Calculations on half-Heusler MgCuBi with GGA-PBEsol yield an average volume per atom of 21.2 Å³ per atom.
Calculations on CaPb3 (space group Pm-3m) with r²SCAN+D3(BJ) yield an average volume per atom of 29.0 Å³ per atom. As measured, CaPb3 (Pm-3m) has a volume of 29.25 Å³/atom (diffraction).
With LDA, we obtain for zinc-blende InP (ε_[111] = -0.5%, uniaxial) an average volume per atom of 25.0 Å³ per atom. Experiment gives unstrained InP (F-43m) a volume of 25.03 Å³/atom (diffraction).
With PBE+D3, we obtain for antifluorite K$_{2}$Te (+2% (001) biaxial strain) an average volume per atom of 46.3 Å³ per atom. When unstrained K2Te (Fm-3m) is measured, the volume is 45.15 Å³/atom (diffraction).
Calculations on rock-salt CaO (external pressure of 20 GPa) with PET-MAD-S 1.6 (machine-learned potential) yield an average volume per atom of 12.0 Å³ per atom. Experimentally, CaO (Fm-3m) at ambient pressure has a volume of 13.95 Å³/atom (298 K, diffraction).
With rigid-ion Morse (force field), we obtain for Ruddlesden-Popper Ba$_{2}$ZrO$_{4}$ (space group No. 139) an average volume per atom of 17.0 Å³ per atom. Experimentally, it has a volume of 17.16 Å³/atom (diffraction).
Calculations on beta-tin Si with MACE-MPA-0 (machine-learned potential) yield an average volume per atom of 15.2 Å³ per atom. Experimentally, Si (Fd-3m) has a volume of 20.02 Å³/atom (298 K, diffraction).
Calculations on NaPb (space group No. 123) with GGA-PBEsol yield an average volume per atom of 27.5 Å³ per atom. In the lab, NaPb (I41/acd) shows a volume of 31.04 Å³/atom (diffraction).
Calculations on SnO2 (space group Cc) with GGA-PBE yield an average volume per atom of 23.3 Å³ per atom. Experiment gives SnO2 (P42/mnm) a volume of 11.97 Å³/atom (diffraction).
Calculations on ordered AlP$_{0.5}$Sb$_{0.5}$ (space group No. 115) (ε_[001] = +1.5%, uniaxial) with LDA yield an average volume per atom of 24.3 Å³ per atom.
With LDA, we obtain for cubic CdTe (space group No. 216) (external pressure of 4 GPa) an average volume per atom of 30.8 Å³ per atom. Measurements on CdTe (F-43m) at ambient pressure find a volume of 34.01 Å³/atom (diffraction).
With PET-OMAD-S (machine-learned potential), we obtain for monoclinic ZrO$_{2}$ (external pressure of 12 GPa) an average volume per atom of 10.7 Å³ per atom. Experiment gives ZrO2 (P21/c) at ambient pressure a volume of 11.72 Å³/atom (diffraction).
With SCAN, we obtain for InBN$_{2}$ (space group No. 115) an average volume per atom of 10.0 Å³ per atom.
With LDA, we obtain for Li$_{2}$CN$_{2}$ (space group No. 139) an average volume per atom of 11.1 Å³ per atom. When it is measured, the volume is 11.78 Å³/atom (diffraction).
With PET-OMat-S (machine-learned potential), we obtain for hcp Zr an average volume per atom of 23.4 Å³ per atom. When it is measured, the volume is 23.28 Å³/atom (diffraction).
Calculations on shandite-type Ni3Sn2S2 (space group R-3m) (-0.75% biaxial strain in the (0001) plane) with r²SCAN yield an average volume per atom of 16.1 Å³ per atom. Experimentally, unstrained Ni3Sn2S2 (R-3m) has a volume of 16.19 Å³/atom (diffraction).
With r²SCAN, we obtain for ε-ZrH$_{2}$ (external pressure of 5 GPa) an average volume per atom of 8.8 Å³ per atom. In the lab, ZrH2 (I4/mmm) at ambient pressure shows a volume of 9.13 Å³/atom (diffraction).
Calculations on ZrPt$_{2}$Si$_{2}$ (space group No. 139) with PET-OMAD-S (machine-learned potential) yield an average volume per atom of 15.7 Å³ per atom.
With GFN1-xTB (tight binding), we obtain for SnSiGe2 (space group P-4m2) an average volume per atom of 25.2 Å³ per atom.
Calculations on Ca2ZnN2 (space group I4/mmm) with GGA-PBEsol yield an average volume per atom of 15.6 Å³ per atom. As measured, Ca2ZnN2 (I4/mmm) has a volume of 16.26 Å³/atom (diffraction).
With Tersoff (force field), we obtain for ordered Ge$_{0.75}$Si$_{0.25}$ (space group No. 156) (-1.5% (0001) biaxial strain) an average volume per atom of 21.4 Å³ per atom.
Calculations on rubidium lanthanum sulfide (RbLaS2) (space group R-3m) with LDA yield an average volume per atom of 28.8 Å³ per atom. As measured, RbLaS2 (R-3m) has a volume of 30.54 Å³/atom (293 K, diffraction).
With vdW-DF2, we obtain for tetragonal BaO$_{2}$ an average volume per atom of 18.3 Å³ per atom. As measured, it has a volume of 16.33 Å³/atom (diffraction).
With GGA-PBEsol, we obtain for galena (PbS) (space group No. 225) (external pressure of 3 GPa) an average volume per atom of 24.5 Å³ per atom. In experiments on PbS (Fm-3m) at ambient pressure, the volume is 25.91 Å³/atom (150 K, diffraction).